Calculated properties

When the LuPo(110) surface (Fm-3m) (10.9-Å-thick slab) is calculated with PBEsol, the E_vac − EF is 3.44 eV.
When an ultrathin sheet of VTe₂ (R3m) (2L) is calculated with vdW-DF2, the E_vac − EF is 5.19 eV. Measurements on VTe2 (P-3m1) find a work function of 4.7 eV (film, 1 layer, (001) face, 300 K, synchrotron photoemission).
We ran r2SCAN on the Pt₅Zn₄Ga(101) surface (P4/mmm) (5.6-Å-thick slab) and found that its E_vac − EF is 4.52 eV.
We ran r2SCAN on the Zr₄CN₃(110) surface (P4/mmm) (6.9-Å-thick slab) and found that its E_vac − EF is 2.35 eV.
When the La₃Ir₂PtSn₃(10-10) surface (P-62m) (13.0-Å-thick slab) is calculated with r2SCAN+SOC, the E_vac − EF is 2.75 eV.
When the Cu₂InSn(100) surface (Pmmn) (6.1-Å-thick slab) is calculated with HSE06, the E_vac − EF is 4.11 eV.
When the Hf₂Ni(101) surface (I4/mcm) (10.0-Å-thick slab) is calculated with PBEsol, the E_vac − EF is 3.74 eV.
When the RuNi₄Ga₅(110) surface (P4/mmm) (6.2-Å-thick slab) is calculated with r2SCAN+rVV10, the E_vac − EF is 4.88 eV.
We ran LDA on a (0001) film of Mn3Co (about 8 Å thick, with Ir for the outermost Co) and found that its E_vac − EF is 5.49 eV.
When the TaPd₂Zn(110) surface (P4/mmm) (8.0-Å-thick slab) is calculated with mBEEF, the E_vac − EF is 4.54 eV.
When the Sc₄AuGa₃(110) surface (P4/mmm) (9.4-Å-thick slab) is calculated with HSE06, the E_vac − EF is 3.99 eV.
We ran r2SCAN on a sheet of TiV2Se6 and found that its E_vac − EF is 5.53 eV.
When the La₂SbO₂(101) surface (I4/mmm) (11.5-Å-thick slab) is calculated with HSE12s+SOC (remark: doubtful), the E_vac − EF is 1.95 eV.
We ran r2SCAN on the Rb₂MnCu₂Te₄(110) surface (C2/m) (7.6-Å-thick slab) and found that its E_vac − EF is 4.38 eV.
We ran rVV10 on an ultrathin sheet of Cu₂Sb₂Se₅ (C2/m) (1-layer) and found that its E_vac − EF is 5.52 eV.
When a (001) thin film of YAuSi (approximately 12 Å thick, indexed in the unit cell of the ordered structure) is calculated with WC, the E_vac − EF is 2.66 eV.